With r2SCAN meta-GGA, we obtain for cobalt rhodium silicide (Co₂RhSi) (Pnma) a theoretical density of 8.74 g cm⁻³, an E_compound − E_competing phases of 44 meV/atom, a cohesive energy per atom of 5.28 eV/atom and a density of states at the Fermi level of 0.55 per eV per atom.
Calculations on KClF₆ (R3̄) with r2SCAN meta-GGA yield a magnetic moment of 0.0 μB/atom.
Calculations on francium mercury oxide (Fr₂HgO₂) (I4/mmm) with r2SCAN meta-GGA yield a volume per atom of 30 Å^3/atom.
With r2SCAN meta-GGA, we obtain for RbInGeCl₆ (F4̄3m) a volume per atom of 27 Å^3/atom.
With r2SCANh, we obtain for SrGa₂O₃Se (P3̄1c) a volume per atom of 17 Å^3/atom.
With r2SCAN meta-GGA, we obtain for a (100) slab of tungsten manganese boride (W₂MnB₂) (P4/mbm) a specific surface energy of 3.3 J/m2.
With r2SCAN meta-GGA, we obtain for the (110) surface of Nb10V14InSn7H2 (Cmmm) a specific surface energy of 1.8 J/m2.
With r2SCAN meta-GGA, we obtain for ThFe2SiC (Cmcm) a formation energy of -0.4 eV/atom.
With r2SCAN meta-GGA, we obtain for hafnium platinum silicide (Hf₄PtSi₅) (C2/m) a theoretical density of 10.73 g cm⁻³, an E_compound − E_competing phases of 55 meV/atom, a cohesive energy per atom of 6.26 eV/atom and a density of states at the Fermi level of 0.27 per eV per atom.
Calculations on Sr2CoN (I4/mcm) with DFT (PBEsol) yield a formation energy of -0.5 eV/atom.
Calculations on dysprosium nickel platinum oxide (DyNiPtO₄) (P2) with r2SCAN+U (remark: 4f moments left out) yield a magnetic moment of 0.4 μB/atom.
With r2SCAN+rVV10, we obtain for NbCo3P2 (Amm2) a theoretical density of 7.89 g cm⁻³, an E_compound − E_competing phases of -7 meV/atom, a cohesive energy per atom of 5.51 eV/atom and a density of states at the Fermi level of 0.32 per eV per atom.
With r2SCAN meta-GGA, we obtain for Zr₂Fe₂In intermetallic (Cmmm) (remark: the magnetic order is undecided) a magnetic moment of 0.0 μB/atom.
In the lab, Bi2O3 (P21/c) shows a cohesive energy of 1735.6 kJ/mol (298 K, standard enthalpy of atomisation). In the lab, Bi2O3 (α, P21/c) shows a density of 9.4 g/cm³ (X-ray density). Calculations on HPC-bismuth oxide with r2SCAN meta-GGA yield a theoretical density of 10.15 g cm⁻³, an E_compound − E_competing phases of 52 meV/atom and a cohesive energy per atom of 3.85 eV/atom.
Calculations on cesium sodium germanide (Cs₃NaGe₄) (Pnma) with HSE06 hybrid DFT yield a formation energy of -0.2 eV/atom.
With HSE06 hybrid DFT, we obtain for yttrium zinc ruthenium oxide (Y₂ZnRuO₆) (P2₁/m) (remark: the magnetic order is undecided) a magnetic moment of 0.2 μB/atom.
As measured, MnS2 (Pa-3) has a volume of 18.76 Å³/atom (diffraction). With r2SCAN+rVV10, we obtain for MnS₂ (manganese disulfide) (Pnnm) (NSP calculation) a volume per atom of 14 Å^3/atom.
Calculations on FeGa₂Sn intermetallic (I4̄) with r2SCAN meta-GGA (remark: the magnetic order is undecided) yield a maximum magnetic moment on an individual atom of 2.72 Bohr magnetons, a magnetization of 0.37 T, a magnitude of the spin polarisation P at the Fermi energy of 8 % and an E(lowest non-FM order) − E(FM) of 0.0 meV per magnetic atom.
With r2SCAN+U, we obtain for calcium copper technetium oxide (CaCu₃Tc₄O₁₂) (Im3̄) a formation energy of -1.7 eV/atom.
With r2SCAN meta-GGA, we obtain for LiBa₃Sc₂InAs₂O₅ (I4̄m2) a formation energy of -2.6 eV/atom.
With r2SCANh, we obtain for copper molybdenum oxide (CuMoO₂) (R3̄m) a theoretical density of 7.47 g cm⁻³ and an E_compound − E_competing phases of 264 meV/atom.
Calculations on BaW2O7 (P-1) with r2SCAN meta-GGA yield a formation energy of -2.6 eV/atom.
With r2SCAN+rVV10, we obtain for BaSnSb₂S₆ (C2/c) a formation energy of -0.8 eV/atom.
With r2SCAN meta-GGA, we obtain for K2Tc(BO3)2 (R-3m) a formation energy of -2.2 eV/atom.